Computed values

- K2VS2F (space group P-3m1): r2SCAN+rVV10 calculated bandgap energy 0.09 eV
- AlAsO3 (space group R-3): HSE06 calculated bandgap energy 5.54 eV
- monoclinic Ca<sub>2</sub>Cu<sub>2</sub>HfS<sub>5</sub> (space group C2/m): HSE06 calculated bandgap energy 0.97 eV
- tetragonal Ag<sub>2</sub>BeSnS<sub>4</sub> (space group I-42m): HSE06 calculated bandgap energy 1.45 eV
- monoclinic TiV<sub>2</sub>O<sub>4</sub> (space group C2/m): HSE06 calculated bandgap energy 1.15 eV
- monoclinic Zn(N<sub>3</sub>)<sub>2</sub> (space group C2): r²SCAN calculated bandgap energy 3.97 eV
- rhombohedral LaGaSe<sub>2</sub> (space group R-3m): HSE06 calculated bandgap energy 1.55 eV
- grossular garnet Ca<sub>3</sub>Al<sub>2</sub>Si<sub>3</sub>O<sub>12</sub>: DD-RSH-CAM calculated bandgap energy 9.23 eV
- monoclinic Ag<sub>4</sub>HgI<sub>6</sub> (space group Cc): HSE06 calculated bandgap energy 1.81 eV
- beta-Ga2Se3 (space group Cc): DD-RSH-CAM with spin-orbit coupling calculated bandgap energy 2.47 eV; vs lab value: band gap = 1.98 eV (β, 300 K, indirect, optical absorption)
- GeSi2O6 (space group C2): HSE06 calculated bandgap energy 6.79 eV
- orthorhombic Li<sub>2</sub>BaSi (space group Pmmn): r²SCAN calculated bandgap energy 0.00 eV
- Sr3TiVO7 (space group I4mm): r2SCAN+U calculated bandgap energy 0.70 eV
- cubic Cr<sub>4</sub>SnSe<sub>8</sub> (space group F-43m): HSE06 calculated bandgap energy 0.00 eV
- tetragonal BaBe<sub>2</sub>N<sub>2</sub> (space group I4/mcm): HSE06 calculated bandgap energy 2.32 eV
- RhAsS (space group P213): DD-r2SCANH with spin-orbit coupling calculated bandgap energy 1.67 eV; vs lab value: RhAsS (phase not stated): band gap = 1.2 eV
- BiSb3Te6 (space group Pm): HSE06 calculated bandgap energy 0.55 eV; vs lab value: BiSb3Te6 (alloy, R-3m): band gap = 0.17 eV (FTIR absorption edge)
- tetragonal AgBTe<sub>2</sub> (space group I-42d): TASK calculated bandgap energy 1.90 eV
- HgZnTeS (space group R3m): r²SCAN (remark: without spin-orbit coupling) calculated bandgap energy 0.07 eV
- orthorhombic Sc<sub>6</sub>Ni<sub>2</sub>Si (space group Immm): r²SCAN calculated bandgap energy 0.00 eV
- Na2TeO4 (space group P21/c): HSE06 calculated bandgap energy 3.92 eV
- tetragonal Y<sub>4</sub>Pd<sub>3</sub>Al<sub>16</sub> (space group P4/mmm): PBEsol calculated bandgap energy 0.00 eV
- Tm2Te3 (space group Fddd): r²SCAN (remark: 4f levels left out) calculated bandgap energy 0.95 eV
- hexagonal BaAl<sub>2</sub>O<sub>4</sub> (space group P6<sub>3</sub>): HSE06 calculated bandgap energy 5.85 eV; vs lab value: optical gap = 6.5 eV (roughly, at 10 K, by ultraviolet excitation spectroscopy, on a powder)
- orthorhombic Ba<sub>2</sub>VN<sub>3</sub> (space group Cmce): HSE06 calculated bandgap energy 2.44 eV
- triclinic Tc<sub>4</sub>Al<sub>11</sub> (space group P-1): r²SCAN calculated bandgap energy 0.00 eV
- triclinic LiLaNdSbO<sub>6</sub> (space group P-1): HSE06 (remark: 4f levels left out) calculated bandgap energy 5.96 eV
- tetragonal TiSn<sub>2</sub>O<sub>6</sub> (space group P4<sub>2</sub>/mnm): an optimally tuned hybrid with spin-orbit coupling calculated bandgap energy 4.01 eV
- chalcopyrite Ga<sub>2</sub>SbAs: HSE06 calculated bandgap energy 1.07 eV; vs lab value: GaAs0.5Sb0.5 (alloy, F-43m): band gap = 0.81 eV
- monoclinic CuInSeS (space group Cc): DD-RSH-CAM with spin-orbit coupling calculated bandgap energy 1.33 eV; vs lab value: CuInSeS (I-42d): band gap = 1.25 eV (powder, diffuse reflectance)
- scheelite-type CaZnF<sub>4</sub>: PBEsol calculated bandgap energy 5.23 eV
- rhombohedral CdZnTeS (space group R3m): HSE06+D3 calculated bandgap energy 1.59 eV